First-principles data

Experiment gives unstrained SnO2 (rutile, P42/mnm) a highest zone-centre phonon of 776 cm⁻¹ (single crystal, B2g, Raman).
Q: What does rigid-ion Morse (force field) give for rutile tin dioxide (-1% [001] uniaxial strain) (remark: without LO-TO splitting)?
A: The highest phonon wavenumber at q = 0 (without LO–TO splitting) is 860 cm⁻¹.

Task: estimate the AM05 result for lead bromide (PbBr2) (space group P42/mnm, tetragonal) (remark: without LO-TO splitting).
Answer: highest phonon wavenumber at q = 0 (without LO–TO splitting) 145 cm⁻¹

Q: What does GGA-PBEsol give for a sheet of GaS (+1.5% biaxial strain in its plane) (remark: doubtful; without LO-TO splitting)?
A: The highest phonon wavenumber at q = 0 (without LO–TO splitting) is 355 cm⁻¹.

Q: What does PBE+D3(BJ) give for ZrSnS4 (space group P2/m, monoclinic) (+2% [001] uniaxial strain) (remark: without LO-TO splitting)?
A: The highest phonon wavenumber at q = 0 (without LO–TO splitting) is 323 cm⁻¹.

Q: What does SevenNet-l3i5 (machine-learned potential) give for Ti3SiO4 (space group Imm2, orthorhombic) (remark: without LO-TO splitting)?
A: The highest phonon wavenumber at q = 0 (without LO–TO splitting) is 556 cm⁻¹.

Task: estimate the PBE+D3 result for Al2NP (space group R3m, rhombohedral) (+1% [11-20] uniaxial strain) (remark: without LO-TO splitting).
Answer: highest phonon wavenumber at q = 0 (without LO–TO splitting) 639 cm⁻¹

Q: What does vdW-DF-cx give for B1 hafnium nitride (at the lattice parameters of HfC) (remark: without LO-TO splitting)?
A: The highest phonon wavenumber at q = 0 (without LO–TO splitting) is 442 cm⁻¹.

Task: estimate the SevenNet-0 (machine-learned potential) result for Mg3Cd5O8 (space group Pm) (remark: without LO-TO splitting).
Answer: highest phonon wavenumber at q = 0 (without LO–TO splitting) 538 cm⁻¹

Q: What does MACE-MPA-0 (machine-learned potential) give for SrHfNi2Sb2 (space group R3m, rhombohedral) (remark: without LO-TO splitting)?
A: The highest phonon wavenumber at q = 0 (without LO–TO splitting) is 193 cm⁻¹.

Q: What does PET-OMat-S (machine-learned potential) give for Ta5Mo3 (space group R32, rhombohedral) (remark: without LO-TO splitting)?
A: The highest phonon wavenumber at q = 0 (without LO–TO splitting) is 243 cm⁻¹.

Q: What does SevenNet-l3i5 (machine-learned potential) give for Cs2TeBr3I3 (space group R3m, rhombohedral) (remark: without LO-TO splitting)?
A: The highest phonon wavenumber at q = 0 (without LO–TO splitting) is 168 cm⁻¹.

Task: estimate the r²SCAN+rVV10 result for tin monosulfide (SnS) (space group P63mc, hexagonal) (remark: doubtful: it relaxed to a cell whose proportions differ from the given one's by over 8%; without LO-TO splitting).
Answer: highest phonon wavenumber at q = 0 (without LO–TO splitting) 303 cm⁻¹

Experimentally, SiO2 (P42/mnm) at ambient pressure has a highest zone-centre phonon of 966.2 cm⁻¹ (Raman).
Task: estimate the MACE-MPA-0 (machine-learned potential) result for silica (SiO2) (space group P6322, hexagonal) (P = 2 GPa) (remark: without LO-TO splitting).
Answer: highest phonon wavenumber at q = 0 (without LO–TO splitting) 1244 cm⁻¹

Q: What does SevenNet-0 (machine-learned potential) give for CuAlF4 (space group R-3m, rhombohedral) (remark: without LO-TO splitting)?
A: The highest phonon wavenumber at q = 0 (without LO–TO splitting) is 638 cm⁻¹.

Q: What does PET-OMat-S (machine-learned potential) give for CuAlSn (space group I4mm, tetragonal) (remark: without LO-TO splitting)?
A: The highest phonon wavenumber at q = 0 (without LO–TO splitting) is 212 cm⁻¹.

Task: estimate the WC result for Sn3Se2Te (space group Immm, orthorhombic) (remark: without LO-TO splitting).
Answer: highest phonon wavenumber at q = 0 (without LO–TO splitting) 129 cm⁻¹

Task: estimate the GGA-PBEsol result for CuNb (space group Pm-3m, cubic) (remark: without LO-TO splitting).
Answer: highest phonon wavenumber at q = 0 (without LO–TO splitting) 159 cm⁻¹

Task: estimate the SevenNet-l3i5 (machine-learned potential) result for Pb2AsTaS6 (space group C2/m, monoclinic) (remark: without LO-TO splitting).
Answer: highest phonon wavenumber at q = 0 (without LO–TO splitting) 390 cm⁻¹

Task: estimate the GFN1-xTB (tight binding) result for Co4GeSi3 (space group R3) (remark: without LO-TO splitting).
Answer: highest phonon wavenumber at q = 0 (without LO–TO splitting) 410 cm⁻¹

Task: estimate the MACE-MPA-0 (machine-learned potential) result for NiRh2 (space group Immm, orthorhombic) (remark: without LO-TO splitting).
Answer: highest phonon wavenumber at q = 0 (without LO–TO splitting) 189 cm⁻¹

Q: What does SevenNet-l3i5 (machine-learned potential) give for RuTaO4 (space group Cmmm, orthorhombic) (remark: without LO-TO splitting)?
A: The highest phonon wavenumber at q = 0 (without LO–TO splitting) is 698 cm⁻¹.

Task: estimate the MACE-MPA-0 (machine-learned potential) result for KLaMoO4 (space group P4/nmm) (remark: without LO-TO splitting).
Answer: highest phonon wavenumber at q = 0 (without LO–TO splitting) 640 cm⁻¹

Task: estimate the MACE-MPA-0 (machine-learned potential) result for MgLaLuO4 (space group I4mm) (remark: without LO-TO splitting).
Answer: highest phonon wavenumber at q = 0 (without LO–TO splitting) 761 cm⁻¹

Task: estimate the SevenNet-l3i5 (machine-learned potential) result for PdCo2Si3 (space group P4mm, tetragonal) (remark: doubtful: it relaxed to a cell whose proportions differ from the given one's by over 8%; without LO-TO splitting).
Answer: highest phonon wavenumber at q = 0 (without LO–TO splitting) 439 cm⁻¹

Task: estimate the r2SCAN meta-GGA result for Al3As2Sb (space group I-4m2, tetragonal) (under biaxial strain of +2% in the (001) plane, other dimensions fixed) (remark: without LO-TO splitting).
Answer: highest phonon wavenumber at q = 0 (without LO–TO splitting) 358 cm⁻¹

Task: estimate the SevenNet-l3i5 (machine-learned potential) result for Zn2Al2O5 (space group P63/mmc, hexagonal) (remark: without LO-TO splitting).
Answer: highest phonon wavenumber at q = 0 (without LO–TO splitting) 709 cm⁻¹

In experiments on unstrained GaP (zinc blende, F-43m), the highest zone-centre phonon is 367.3 cm⁻¹ (300 K, Raman scattering).
Task: estimate the GGA-PBEsol result for wurtzite gallium phosphide (space group P63mc, hexagonal) (+1.5% axial strain along [1-100] at fixed cross-section) (remark: without LO-TO splitting).
Answer: highest phonon wavenumber at q = 0 (without LO–TO splitting) 362 cm⁻¹

In the lab, CdS (F-43m) shows a highest zone-centre phonon of 246 cm⁻¹ (film, 4.1 nm, 100 K, in situ resonant Raman).
Q: What does r2SCAN meta-GGA give for wurtzite cadmium sulfide (space group P63mc, hexagonal) (remark: without LO-TO splitting)?
A: The highest phonon wavenumber at q = 0 (without LO–TO splitting) is 295 cm⁻¹.

Task: estimate the MACE-MPA-0 (machine-learned potential) result for La3GeN3O2 (space group Fmm2, orthorhombic) (remark: without LO-TO splitting).
Answer: highest phonon wavenumber at q = 0 (without LO–TO splitting) 741 cm⁻¹

Q: What does SevenNet-l3i5 (machine-learned potential) give for TmMn2B2C (space group I4/mmm, tetragonal) (remark: doubtful: it relaxed to a cell whose proportions differ from the given one's by over 8%; without LO-TO splitting)?
A: The highest phonon wavenumber at q = 0 (without LO–TO splitting) is 1240 cm⁻¹.

Q: What does MACE-MPA-0 (machine-learned potential) give for Cr3Nb3Si2 (space group R32) (remark: without LO-TO splitting)?
A: The highest phonon wavenumber at q = 0 (without LO–TO splitting) is 298 cm⁻¹.

Task: estimate the MACE-MPA-0 (machine-learned potential) result for TaSbO5 (space group Pm, monoclinic) (remark: doubtful; without LO-TO splitting).
Answer: highest phonon wavenumber at q = 0 (without LO–TO splitting) 854 cm⁻¹